Computed values

At the DFT-r2SCAN level, the tungsten titanium germanide WTiGe2 (Pmm2) (uniaxial [001] strain of -1.5%) shows an a-axis lattice constant of 3.144 angstrom, a lattice parameter b of 4.096 angstrom, a c-axis lattice parameter of 4.837 angstrom, a calculated density of 10.05 g/cc, an average nearest-neighbor distance of 2.653 angstrom and a minimum first-shell distance around W of 2.643 angstrom.
According to DFT-PBEsol, the hafnium zirconium titanium nitride HfZr2Ti2N5 (R-3m) ((0001)-plane biaxial strain: -2.4%) has an a-axis lattice constant of 3.053 angstrom, a c-axis lattice parameter of 38.76 angstrom, a calculated density of 8.384 g/cc, an average nearest-neighbor distance of 2.164 angstrom, a minimum first-shell distance around Hf of 2.201 angstrom and a largest Hf–ligand distance in the first coordination shell of 2.201 angstrom.
At the DFT-PBEsol level, Si3Ge3N8 (Pm) ((010)-plane biaxial strain: +1.5%) shows an a-axis lattice constant of 7.962 angstrom, a lattice parameter b of 2.987 angstrom, a c-axis lattice parameter of 7.990 angstrom, a calculated density of 4.166 g/cc, an average nearest-neighbor distance of 1.782 angstrom and a minimum first-shell distance around Si of 1.744 angstrom.
According to DFT-PBE, InGaTe2 (I222) (+1% biaxial strain in the (010) plane) has an a-axis lattice constant of 7.076 angstrom, a lattice parameter b of 8.325 angstrom, a c-axis lattice parameter of 8.575 angstrom, a calculated density of 5.782 g/cc, an average nearest-neighbor distance of 2.916 angstrom and a minimum first-shell distance around Ga of 2.695 angstrom.
According to DFT-PBEsol, Cd5SeTe4 (R3m) has an a-axis lattice constant of 4.538 angstrom, a c-axis lattice parameter of 55.49 angstrom, a calculated density of 5.798 g/cc, an average nearest-neighbor distance of 2.757 angstrom, a minimum first-shell distance around Te of 2.796 angstrom and a largest Te–ligand distance in the first coordination shell of 2.817 angstrom.
According to DFT-PBE, yttrium niobate (YNbO4) (Cmmm) has an a-axis lattice constant of 6.946 angstrom, a lattice parameter b of 7.175 angstrom, a c-axis lattice parameter of 3.243 angstrom, a calculated density of 5.051 g/cc and an average nearest-neighbor distance of 2.034 angstrom. Experiment gives YNbO4 (β-fergusonite, C2/c) a density of 5.57 g/cm³ (calculated from cell).
At the DFT-PBE level, intermetallic Ni2GaAl (P4/mmm) ((110)-plane biaxial strain: -1%) shows an a-axis lattice constant of 4.103 angstrom, a c-axis lattice parameter of 2.898 angstrom, a calculated density of 7.288 g/cc, an average nearest-neighbor distance of 2.512 angstrom, a minimum first-shell distance around Ga of 2.512 angstrom and a largest Ga–ligand distance in the first coordination shell of 2.512 angstrom.
According to DFT-PBE, Fe2PtNi (P2/m) has an a-axis lattice constant of 4.467 angstrom, a lattice parameter b of 2.663 angstrom, a c-axis lattice parameter of 4.526 angstrom, a calculated density of 11.88 g/cc, an average nearest-neighbor distance of 2.600 angstrom and a conventional unit cell angle β of 108.4 deg.
According to DFT-PBE, tetragonal sodium niobium oxide (P4/mbm) ((110)-plane biaxial strain: +1%) has an a-axis lattice constant of 5.560 angstrom, a c-axis lattice parameter of 4.022 angstrom, a calculated density of 4.377 g/cc, an average nearest-neighbor distance of 2.114 angstrom, a minimum first-shell distance around Na of 2.577 angstrom and a largest Na–ligand distance in the first coordination shell of 3.078 angstrom. Measurements on unstrained NaNbO3 (natroniobite) find a density of 4.4 g/cm³ (natural mineral, specific gravity). Measurements on unstrained NaNbO3 (phase II, tetragonal, P4/mbm) find a = 5.564, c = 3.943 Å (873 K).
According to DFT-PBE, intermetallic Co3Cu2 (P3m1) ((0001)-plane biaxial strain: +1%) has an a-axis lattice constant of 2.530 angstrom, a c-axis lattice parameter of 20.67 angstrom, a calculated density of 8.808 g/cc, an average nearest-neighbor distance of 2.483 angstrom, a minimum first-shell distance around Cu of 2.530 angstrom and a largest Cu–ligand distance in the first coordination shell of 2.582 angstrom.
At the DFT-PBE level, Ba3HfTi2O9 (P4mm) (-3.6% biaxial strain in the (001) plane) shows an a-axis lattice constant of 3.948 angstrom, a c-axis lattice parameter of 13.60 angstrom, a calculated density of 6.504 g/cc, an average nearest-neighbor distance of 2.099 angstrom, a minimum first-shell distance around O of 1.790 angstrom and a largest O–ligand distance in the first coordination shell of 2.649 angstrom.
According to DFT-PBEsol, Ni2Pt2GeSi3 (Pm) (uniaxial [100] strain of +1%) has an a-axis lattice constant of 5.447 angstrom, a lattice parameter b of 3.445 angstrom, a c-axis lattice parameter of 5.822 angstrom, a calculated density of 10.10 g/cc, an average nearest-neighbor distance of 2.346 angstrom and a minimum first-shell distance around Pt of 2.378 angstrom.
According to DFT-PBE, the yttrium nickel aluminum oxide Y2NiAlO6 (P4/mmm) (at 4.5 GPa) has an a-axis lattice constant of 3.715 angstrom, a c-axis lattice parameter of 7.358 angstrom, a calculated density of 5.878 g/cc, an average nearest-neighbor distance of 1.997 angstrom and a ⟨d⟩ from the Y site to its 12 NNs of 2.619 angstrom.
At the PBE+D3(BJ) level, the zirconium titanium selenide ZrTiSe4 (P2/m) ((100)-plane biaxial strain: -1%) shows an a-axis lattice constant of 5.955 angstrom, a lattice parameter b of 3.577 angstrom, a c-axis lattice parameter of 6.202 angstrom, a calculated density of 5.718 g/cc, an average nearest-neighbor distance of 2.579 angstrom and a minimum first-shell distance around Se of 2.563 angstrom.
According to rev-vdW-DF2, PbSnCTe (R3m) (+1% uniaxial strain along [11-20]) has an a-axis lattice constant of 3.509 angstrom, a c-axis lattice parameter of 28.11 angstrom, a calculated density of 7.673 g/cc, an average nearest-neighbor distance of 2.399 angstrom, a minimum first-shell distance around Pb of 2.408 angstrom and a largest Pb–ligand distance in the first coordination shell of 2.408 angstrom.
At the DFT-r2SCAN level, the titanium platinum silicide Ti3PtSi4 (Pm) (uniaxial [001] strain of -1.5%) shows an a-axis lattice constant of 4.944 angstrom, a lattice parameter b of 3.732 angstrom, a c-axis lattice parameter of 6.361 angstrom, a calculated density of 6.384 g/cc, an average nearest-neighbor distance of 2.470 angstrom and a minimum first-shell distance around Ti of 2.501 angstrom.
According to DFT-PBE, intermetallic Co3Ag2Cu (P3m1) ((0001)-plane biaxial strain: +1.6%) has an a-axis lattice constant of 2.715 angstrom, a c-axis lattice parameter of 25.89 angstrom, a calculated density of 9.165 g/cc, an average nearest-neighbor distance of 2.576 angstrom, a minimum first-shell distance around Ag of 2.715 angstrom and a largest Ag–ligand distance in the first coordination shell of 2.794 angstrom.
According to PBE+D3(BJ), beta-PdBi2 ((001)-plane biaxial strain: -2.4%) has an a-axis lattice constant of 3.293 angstrom, a c-axis lattice parameter of 13.07 angstrom, a calculated density of 12.29 g/cc, an average nearest-neighbor distance of 2.960 angstrom, a minimum first-shell distance around Pd of 2.960 angstrom and a largest Pd–ligand distance in the first coordination shell of 2.960 angstrom. In experiments on unstrained PdBi2 (I4/mmm), a = 3.362, c = 12.983 Å (diffraction). In experiments on unstrained PdBi2 (β, I4/mmm), the density is 11.87 g/cm³ (X-ray density).
At the DFT-PBE level, SnGe2STe2 (Cm) shows an a-axis lattice constant of 7.671 angstrom, a lattice parameter b of 4.205 angstrom, a c-axis lattice parameter of 10.30 angstrom, a calculated density of 5.516 g/cc, an average nearest-neighbor distance of 2.720 angstrom and a conventional unit cell angle β of 92.55 deg.
At the PBE+D3(BJ) level, phosphorus (P) (Cmce) (at 2 GPa) shows an a-axis lattice constant of 3.345 angstrom, a lattice parameter b of 9.980 angstrom, a calculated density of 3.127 g/cc, an average nearest-neighbor distance of 2.232 angstrom, a minimum first-shell distance around P of 2.232 angstrom and a largest P–ligand distance in the first coordination shell of 2.248 angstrom. As measured, P (A17 orthorhombic, Cmce) has a = 3.314, b = 10.48, c = 4.375 Å (300 K, high-pressure powder XRD, on the paper's own axes). As measured, P (orthorhombic black, Cmce) at ambient pressure has a density of 2.69 g/cm³.
At the rev-vdW-DF2 level, the tungsten molybdenum telluride W3MoTe8 (P-6m2) shows an a-axis lattice constant of 3.535 angstrom, a c-axis lattice parameter of 28.20 angstrom, a calculated density of 9.075 g/cc and an average nearest-neighbor distance of 2.735 angstrom.
According to DFT-PBEsol, a two-dimensional (2D) nanosheet of hafnium niobium sulfide HfNbS4 has an a-axis lattice constant of 3.436 angstrom, a lattice parameter b of 5.988 angstrom, an average nearest-neighbor distance of 2.478 angstrom, a thickness d from the bottommost to the topmost atom of 3.014 angstrom, a minimum first-shell distance around Nb of 2.467 angstrom and a largest Nb–ligand distance in the first coordination shell of 2.476 angstrom.
According to PBE+D3(BJ), Ta2NiS5 (Cmcm) (+1% biaxial strain in the (010) plane) has an a-axis lattice constant of 3.398 angstrom, a lattice parameter b of 11.91 angstrom, a c-axis lattice parameter of 15.16 angstrom, a calculated density of 6.287 g/cc, an average nearest-neighbor distance of 2.342 angstrom and a minimum first-shell distance around S of 2.213 angstrom. As measured, Ta2NiS5 (orthorhombic, Cmcm) has a = 3.415, b = 12.146, c = 15.097 Å (earlier experimental structure determination, on the paper's own axes).
At the DFT-PBEsol level, ZrTaWSi6 (P2) (+0.75% uniaxial strain along [010]) shows an a-axis lattice constant of 4.760 angstrom, a lattice parameter b of 6.632 angstrom, a c-axis lattice parameter of 4.777 angstrom, a calculated density of 7.893 g/cc, an average nearest-neighbor distance of 2.569 angstrom and a minimum first-shell distance around W of 2.576 angstrom.